According to DFT-r2SCAN, tetragonal La1 Li1 Mo2 O8 (space group I-4, tetragonal) has a ΔH_f of -2.60 eV/atom.
At the DFT-r2SCAN level, tetragonal Rh3 Zn4 (space group I4/mmm, tetragonal) shows a calculated energy band gap of 0.00 eV.
According to DFT-PBE, TaPdSi (space group Pnma) has a total magnetic moment per atom of 0.00 μB per atom.
According to r2SCAN+rVV10, tetragonal Ag3 S4 V1 (space group P42/n, tetragonal) has a mean atomic volume of 22.4 Å^3/atom.
At the DFT-HSE06 level, KHgF3 (space group R3c) shows a calculated E_g^dir of 2.82 eV.
At the DFT-HSE06 level, cubic Ba2 Mg1 O6 Po1 (space group Fm-3m, cubic) shows a calculated E_g^dir of 2.02 eV.
According to DFT-HSE06, LaBi2O4Cl (space group P4/mmm) has a calculated energy band gap of 2.17 eV. Measurements on LaBi2O4Cl (P21/c) find a band gap of 2.79 eV (powder, optical absorption edge).
At the r2SCAN+rVV10 level, monoclinic Cs3 F12 Fe4 (space group Cm, monoclinic) shows a ρ_calc of 4.51 g/cm^3 and an atomization energy per atom of 4.40 eV/atom.
At the DFT-r2SCAN level, hexagonal Au1 Mg1 Sc1 (space group P-62m, hexagonal) shows a mean atomic volume of 20.1 Å^3/atom.
At the r2SCAN+U level, Co3(BO3)2 kotoite shows a mean atomic volume of 9.5 Å^3/atom. As measured, it has a volume of 9.49 Å³/atom (diffraction).
According to DFT-r2SCAN, ScMn2FeIr4 (space group Cmmm) has a ρ_calc of 13.99 g/cm^3, an energy relative to the most stable decomposition products of 68 meV per atom, an atomization energy per atom of 5.96 eV/atom and a N(E_F) of 0.50 per eV per atom.
According to DFT-HSE06, CsMgIrF6 (space group Imma) has a calculated E_g^dir of 3.79 eV.
At the r2SCAN+rVV10 level, CsKAg3Te4 (space group I4/mmm) (no spin) shows a ρ_calc of 5.90 g/cm^3, an atomization energy per atom of 2.88 eV/atom and a N(E_F) of 0.527 per eV per atom.
According to DFT-r2SCAN, cubic Ru2 Se4 Si1 (space group Fd-3m, cubic) has a calculated energy band gap of 0.00 eV.
At the DFT-r2SCAN level, monoclinic Ag3 Gd1 Li6 (space group C2/m, monoclinic) shows a ΔH_f of -0.12 eV/atom.
At the DFT-r2SCAN level, tetragonal Al4 Mn3 Sc2 (space group I4/mmm, tetragonal) shows a ρ_calc of 4.09 g/cm^3, an atomization energy per atom of 3.90 eV/atom and a N(E_F) of 0.38 per eV per atom.
According to the learned potential PET-MAD, at its own relaxed structure and not DFT's, orthorhombic Al3 Cs1 F12 K2 (space group Amm2, orthorhombic) has a volume per atom (ML potential) of 14.43 Å^3/atom, a formation energy predicted by a machine-learning potential of -3.615 eV/atom and a MLIP-predicted energy above the convex hull of competing phases of 15 meV per atom.
At the DFT-PBE level, K4BaTe3 (space group I4/mcm) shows a mean atomic volume of 41.1 Å^3/atom.
At the r2SCAN+D3 level, MgF2·5H2O (space group C2/c) shows a total magnetic moment per atom of 0.00 μB per atom.
According to PET-MAD, harmonic (on a structure that the potential relaxed and DFT didn't), CaNi(CN)2 (space group R-3m) has a MLIP-predicted lowest ω_opt(Γ) (< 0 if imaginary) of 60 cm⁻¹, a highest zone-centre mode wavenumber from an ML force field neglecting LO/TO splitting of 1935 cm⁻¹, a phonon ω_min over cell-doubling q (ML potential, < 0 if imaginary) of -86 cm⁻¹, a largest imaginary phonon frequency from a machine-learning potential (given as negative, 0 if none) of -86 cm⁻¹ and a highest phonon frequency from a machine-learned interatomic potential of 1935 cm⁻¹.
According to r2SCAN+rVV10, CsGaI3 (space group Pm-3m) has a ρ_calc of 4.96 g/cm^3, an energy relative to the most stable decomposition products of 116 meV per atom, an atomization energy per atom of 2.62 eV/atom and a N(E_F) of 0.23 per eV per atom.
According to DFT-r2SCAN, orthorhombic As1 Cu1 F7 (space group Imma, orthorhombic) has a ρ_calc of 3.58 g/cm^3, an energy relative to the most stable decomposition products of -15 meV per atom and an atomization energy per atom of 3.56 eV/atom.
At the DFT-r2SCAN level, UMoB4 (space group Cmmm) shows a ρ_calc of 9.88 g/cm^3 and a N(E_F) of 0.388 per eV per atom.
According to r2SCAN+U, orthorhombic Fe2 O3 (space group Ibca, orthorhombic) has a total magnetic moment per atom of 0.00 μB per atom. When Fe2 O3 (γ (maghemite)) is measured, the saturation moment per atom is 0.478 μB.